crystal & space group & system & method & remark & result & experimental value \\
\hline
orthorhombic AsTaO$_{4}$ & Cmmm & pressure: 4.5 GPa & HSE06@PBE & - & calculated band gap 1.68 eV & - \\
tetragonal MnFeNi$_{4}$Pd$_{2}$ & P-4m2 & - & PET-OMat-S (machine-learned potential) & - & G$_{VRH}$ 76.23 GPa; Hill-averaged Young's modulus 197.8 GPa; elastic stiffness c11 219.2 GPa; elastic stiffness c12 137.7 GPa; elastic stiffness c13 129.3 GPa; elastic stiffness c33 231.0 GPa & - \\
hexagonal MoVS$_{4}$ & P-6m2 & under biaxial strain of +0.5% in the (0001) plane & rev-vdW-DF2 & - & magnetization M 0.12 μB/atom & - \\
monoclinic Al$_{6}$P$_{3}$As$_{2}$Sb & Cm & - & MACE-MPA-0+D3(BJ) (machine-learned potential) & - & lowest optical phonon frequency at Γ (imaginary shown as negative) 61.42 cm^-1 & - \\
spinel LiTi$_{2}$O$_{4}$ & Fd-3m & under biaxial strain of +4.5% in the (001) plane & GGA-PBE & - & mean atomic volume 11.2 Å³ per atom & unstrained LiTi2O4 (Fd-3m): volume 10.55 Å³/atom (diffraction) \\
orthorhombic Hf$_{2}$GeSiO$_{8}$ & Cmm2 & - & GGA-PBE & - & electron band mass 0.53 m₀ & - \\
monoclinic SiGe & Cm & under biaxial strain of +1.6% in the (001) plane & GGA-PBE & - & calculated E$_{g}$^dir 0.481 eV & - \\
monoclinic ZrPt$_{3}$Se$_{8}$ & P2/m & under biaxial strain of +0.8% in the (001) plane & r²SCAN & - & density of electronic states g(E) within roughly 0.4 eV on either side of the Fermi level 0.210 states/eV per atom & - \\
orthorhombic CdSeO$_{4}$ & Cmcm & uniaxial strain ε = +0.75% along [100] & GGA-PBE & - & lattice parameter a 5.736 Å; cell parameter along the b axis 8.661 Å; c-axis lattice parameter 7.342 Å; crystallographic density D$_{x}$ 4.650 g/cm3; average nearest-neighbor distance 1.767 Å; minimum distance from Cd to its nearest neighbors 2.256 Å & - \\
rhombohedral PbSiGeC & R3m & constrained to the SnSiGeC lattice & WC & - & N(E$_{F}$) 0.040 states/eV per atom & - \\
Pb3Si5C4 & P3m1 & at 8 GPa & GGA-PBEsol & - & mean atomic volume 15.7 Å³ per atom & - \\
cubic Nb$_{3}$Mo & Fm-3m & - & GGA-PBEsol & - & mean atomic volume 16.8 Å³ per atom & - \\
trigonal SnSSe & P3m1 & P3m1 atomic arrangement with 20% mixed pairs & HSEsol & - & calculated band gap 1.22 eV & SnSSe (alloy, P-3m1): band gap 1.59 eV (nanostructure, diffuse reflectance) \\
In & I-43d & -2% biaxial strain in the (001) plane & DFT-LDA & doubtful & strain-induced change in total energy 3.694 meV atom⁻¹ & - \\
W$_{2}$S$_{3}$Se & - & sheet, uniaxial Δa/a$_{0}$ = +0.5%, with a the shortest lattice vector & r²SCAN & doubtful & EA 3.56 eV & - \\
trigonal Zn$_{2}$SSe & P3m1 & - & PET-MAD-S 1.6 (machine-learned potential) & - & mean atomic volume 21.2 Å³ per atom & - \\
zinc-blende AlP & F-43m & +1.6% biaxial strain in the (111) plane & GGA-PBE & - & lattice parameter a 5.550 Å; crystallographic density D$_{x}$ 2.253 g/cm3; average nearest-neighbor distance 2.386 Å; minimum distance from Al to its nearest neighbors 2.386 Å; longest center-to-vertex distance in the Al coordination polyhedron 2.409 Å; out-of-plane strain normal to (111) -0.796 % & unstrained AlP (F-43m): a = 5.46 Å (300 K); unstrained AlP (cubic, F-43m): density 2.4 g/cm³ (300 K) \\
C14 Laves phase NbFe$_{2}$ & - & under biaxial strain of -3% in the (0001) plane & GGA-PBEsol & doubtful & mean atomic volume 12.0 Å³ per atom & - \\
orthorhombic CsNO & Amm2 & - & r²SCAN & - & heat of formation -0.25 eV atom⁻¹ & - \\
InGaSeTe & - & sheet & GGA-PBEsol & doubtful & VBM depth below vacuum 5.45 eV & - \\
wurtzite GaP & - & +1.5% equibiaxial strain in (0001), other strain components zero & GGA-PBE & - & lowest optical phonon frequency at Γ (imaginary shown as negative) 78.24 cm^-1 & - \\
trigonal ScInAl$_{2}$O$_{6}$ & P-3m1 & pressure: 6 GPa & HSE & - & calculated band gap 4.85 eV & - \\
trigonal TiAl & P3m1 & - & r²SCAN & - & density of electronic states g(E) within roughly 0.2 eV on either side of the Fermi level 0.811 states/eV per atom & - \\
trigonal AlBN$_{2}$ & P3m1 & - & GGA-PBEsol & - & heat of formation -1.05 eV atom⁻¹ & - \\